Al₃InP₂Sb₂ in Cm, no. 8; LDA (remark: without LO-TO splitting); highest optical phonon frequency at Γ 394 cm-1
CuPtRhTa in F4̄3m, no. 216; PET-OMat-S (machine-learned potential) (remark: without LO-TO splitting); highest optical phonon frequency at Γ 183 cm-1
AlBiIS₄Sb in Cm, no. 8; SevenNet-l3i5+D3(BJ) (machine-learned potential) (remark: without LO-TO splitting); highest optical phonon frequency at Γ 354 cm-1
In4GaP5 in I-4, -3% uniaxial strain along [100]; MACE-MPA-0 (machine-learned potential) (remark: without LO-TO splitting); highest optical phonon frequency at Γ 330 cm-1
Au₂BaRh in R3̄m, no. 166; MACE-MPA-0 (machine-learned potential) (remark: without LO-TO splitting); highest optical phonon frequency at Γ 170 cm-1
Al₃As₂P in Imm2, no. 44; r²SCAN (remark: without LO-TO splitting); highest optical phonon frequency at Γ 422 cm-1
rock salt NY in Fm3̄m, no. 225, under +2.4% shear between [001] and [110]; PBEsol (remark: without LO-TO splitting); highest optical phonon frequency at Γ 199 cm-1
Ag6In in C2/m; r²SCAN (remark: without LO-TO splitting); highest optical phonon frequency at Γ 145 cm-1
Ti3SnN2 in P63/mmc; PET-MAD-S 1.6 (machine-learned potential) (remark: without LO-TO splitting); highest optical phonon frequency at Γ 532 cm-1
SSi in Cmc2₁, no. 36, +2% (010) biaxial strain; LDA (remark: doubtful: the cell's symmetry or starting geometry may have kept it from a lower structure; without LO-TO splitting); highest optical phonon frequency at Γ 576 cm-1
Au₃InPd₂ in P6̄m2, no. 187; PBEsol (remark: without LO-TO splitting); highest optical phonon frequency at Γ 215 cm-1
ordered TiIn₀.₅Al₀.₅ in I4̄m2, no. 119; MACE-MPA-0 (machine-learned potential) (remark: without LO-TO splitting); highest optical phonon frequency at Γ 210 cm-1
Co2FeAl in Fm-3m; SevenNet-l3i5 (machine-learned potential) (remark: without LO-TO splitting); highest optical phonon frequency at Γ 278 cm-1
InMg₃Ni₂Rh₂ in Fmmm, no. 69, +3% (100) biaxial strain; PET-MAD-S 1.6 (machine-learned potential) (remark: without LO-TO splitting); highest optical phonon frequency at Γ 306 cm-1
CaCsP in P6̄2m, no. 189; PBEsol (remark: without LO-TO splitting); highest optical phonon frequency at Γ 257 cm-1
Au₄Pt in I4/m, no. 87, +1.5% (100) biaxial strain; PBEsol (remark: without LO-TO splitting); highest optical phonon frequency at Γ 144 cm-1
Ba4Te3Se in Pm-3m, on the lattice of Ba4PoTe3; r²SCAN (remark: without LO-TO splitting); highest optical phonon frequency at Γ 96 cm-1
h-Al₂Ti, under +4.5% shear between [100] and [001]; EAM (force field) (remark: without LO-TO splitting); highest optical phonon frequency at Γ 416 cm-1
YPd2Al3 in P6/mmm, +3% biaxial strain in the (10-10) plane, other dimensions held; PET-OMat-S (machine-learned potential) (remark: without LO-TO splitting); highest optical phonon frequency at Γ 402 cm-1
Cs₄PbSb₄Sn₃ in P3m1, no. 156, -1.6% (101̄0) biaxial strain; HSE06 (remark: without LO-TO splitting); highest optical phonon frequency at Γ 167 cm-1
Au₂Ca₃ in P3̄m1, no. 164; PET-MAD-S 1.6 (machine-learned potential) (remark: without LO-TO splitting); highest optical phonon frequency at Γ 192 cm-1
AlAs₃In₃Sb in Pmm2, no. 25; LDA (remark: without LO-TO splitting); highest optical phonon frequency at Γ 328 cm-1
AgHg2AlTe4 in I-42m, at 6 GPa; r²SCAN (remark: without LO-TO splitting); highest optical phonon frequency at Γ 342 cm-1
Ca₂PRh₃ in R3̄m, no. 166; PET-OMAD-S (machine-learned potential) (remark: without LO-TO splitting); highest optical phonon frequency at Γ 298 cm-1
InMgSc₂ in P4/mmm, no. 123; r²SCAN (remark: without LO-TO splitting); highest optical phonon frequency at Γ 270 cm-1
ordered In₀.₂Ga₀.₈P in R3m, no. 160; PBEsol (remark: without LO-TO splitting); highest optical phonon frequency at Γ 382 cm-1
Fe₇Mn in Fm3̄m, no. 225; HSE06 (remark: without LO-TO splitting); highest optical phonon frequency at Γ 312 cm-1
Li₃O₄U in I4/mmm, no. 139, uniaxial strain ε = +3% along [100]; r²SCAN (remark: doubtful; without LO-TO splitting); highest optical phonon frequency at Γ 611 cm-1
GeSe₂ in P6₃mc, no. 186, -4.5% biaxial strain parallel to (0001), zero out-of-plane strain; r2SCAN+rVV10 (remark: without LO-TO splitting); highest optical phonon frequency at Γ 311 cm-1
AlBInSb₃ in Cm, no. 8; PET-MAD-S 1.6 (machine-learned potential) (remark: without LO-TO splitting); highest optical phonon frequency at Γ 531 cm-1
CaLa2Ir in R3m, at 4 GPa; r²SCAN (remark: without LO-TO splitting); highest optical phonon frequency at Γ 151 cm-1
Cl₆Cs₂FeNa double perovskite, under +2.25% shear between [001] and [110]; r²SCAN (remark: without LO-TO splitting); highest optical phonon frequency at Γ 287 cm-1; vs lab value: unstrained Cl6Cs2FeNa (Fm-3m): highest zone-centre phonon 299.7 cm⁻¹ (single crystal, 110 K, polarised Raman scattering)